First-principles data

When GeSiO4 in I-4 is calculated with r²SCAN, the atomic volume is 15.3 Å³/atom. When YGaAl4N6 in Cm (+1.5% biaxial strain in the (100) plane) is calculated with GGA-PBEsol, the atomic volume is 11.9 Å³/atom. When MnFe3 in #221 (biaxial ε_∥ = +1%, (001) plane) is calculated with MACE-MPA-0 (machine-learned potential), the atomic volume is 11.1 Å³/atom. We ran GGA-PBE on zincblende Si0.5Ge0.5 and found that its atomic volume is 22.1 Å³/atom. When NbW2MoS8 in #44 is calculated with PBE+D3(BJ), the atomic volume is 17.6 Å³/atom. We ran rev-vdW-DF2 on GeO (germanium monoxide) in #36 (pressure: 1 GPa) and found that its atomic volume is 14.5 Å³/atom. We ran GGA-PBE on α-Sn in Fd-3m (at 3 GPa) and found that its atomic volume is 34.3 Å³/atom. Measurements on Sn (Fd-3m) at ambient pressure find a volume of 34.19 Å³/atom (diffraction). When TaP in P-6m2 is calculated with PET-OMAD-S (machine-learned potential), the atomic volume is 15.5 Å³/atom. We ran BLYP on 15R-zinc sulphide in #160 and found that its atomic volume is 21.0 Å³/atom. When it is measured, the volume is 19.85 Å³/atom (15-layer polytype, diffraction). When Pb2MnHgO4 in P4/mmm (at 5 GPa) is calculated with PET-OMat-S (machine-learned potential), the atomic volume is 16.2 Å³/atom. When InAlPAs in Cc is calculated with PET-OMat-S (machine-learned potential), the atomic volume is 24.8 Å³/atom. When Ga6P5As in #8 is calculated with GFN1-xTB (tight binding), the atomic volume is 22.7 Å³/atom. When ordered Ba0.5Sr0.5PtAs in #164 is calculated with PET-OMAD-S (machine-learned potential), the atomic volume is 24.3 Å³/atom. When ordered Ge0.875Sn0.125 in #156 is calculated with GGA-PBEsol, the atomic volume is 24.2 Å³/atom. We ran PBE+D3(BJ) on TaMoS3Se in #156 and found that its atomic volume is 18.7 Å³/atom. When delafossite copper indium oxide in #166 is calculated with GGA-PBEsol, the atomic volume is 13.6 Å³/atom. When it is measured, the volume is 13.60 Å³/atom (diffraction). We ran MACE-MPA-0 (machine-learned potential) on Ru4Pt2NiAl7 in #99 (uniaxial strain ∥ [110]: -2.4%) and found that its atomic volume is 13.5 Å³/atom. When ordered Mn3In0.5Ga0.5N in #123 (biaxial ε_∥ = -4.5%, (001) plane) is calculated with GGA-PBEsol, the atomic volume is 10.3 Å³/atom. We ran r²SCAN on cubic cesium tin bromide and found that its atomic volume is 39.5 Å³/atom. We ran LDA on Ni2CuSn in F-43m (at 6 GPa) and found that its atomic volume is 12.1 Å³/atom. When Ni2CuSn (Fm-3m) at ambient pressure is measured, the volume is 13.05 Å³/atom (diffraction). We ran vdW-DF2 on Cu3AsS4 in #31 (biaxial ε_∥ = +1.5%, (001) plane) and found that its atomic volume is 21.5 Å³/atom. Measurements on unstrained Cu3AsS4 (Pmn21) find a volume of 18.46 Å³/atom (diffraction). When willemite-II Si3N4 in I-43d (at 3 GPa) is calculated with GGA-PBEsol, the atomic volume is 9.5 Å³/atom. In the lab, Si3N4 (P63/m) at ambient pressure shows a volume of 10.42 Å³/atom (diffraction). When GaP (gallium phosphide) in #205 is calculated with PET-OMat-S (machine-learned potential), the atomic volume is 19.2 Å³/atom. Measurements on GaP (F-43m) find a volume of 20.24 Å³/atom (diffraction). When WS2 (tungsten disulfide) in #194 (uniaxial strain ∥ [1-100]: +1.5%) is calculated with PET-OMat-S+D3(BJ) (machine-learned potential), the atomic volume is 17.8 Å³/atom. In the lab, unstrained WS2 (P63/mmc) shows a volume of 17.68 Å³/atom (diffraction). We ran SevenNet-0 (machine-learned potential) on Ca2ZrTiO6 in P4/mmm and found that its atomic volume is 13.2 Å³/atom. When Cs2HgO2 in #139 (biaxial ε_∥ = +1%, (001) plane) is calculated with GGA-PBE, the atomic volume is 30.6 Å³/atom. When unstrained Cs2HgO2 (I4/mmm) is measured, the volume is 27.46 Å³/atom (diffraction). When cubic spinel nickel cobaltite is calculated with r²SCAN, the atomic volume is 9.2 Å³/atom. When ordered Ge0.5Si2.5N4 in #82 (uniaxial strain ∥ [110]: -2%) is calculated with PET-MAD-S 1.6 (machine-learned potential), the atomic volume is 9.7 Å³/atom. When AlGa2P3O12 in #5 is calculated with PET-OMat-S (machine-learned potential), the atomic volume is 13.6 Å³/atom. We ran GGA-PBE on MoAl2 in Cmmm and found that its atomic volume is 15.3 Å³/atom. We ran r²SCAN on Hf2ZrSnO8 in #121 and found that its atomic volume is 11.3 Å³/atom. We ran GGA-PBE on V2WTa in #225 and found that its atomic volume is 15.3 Å³/atom.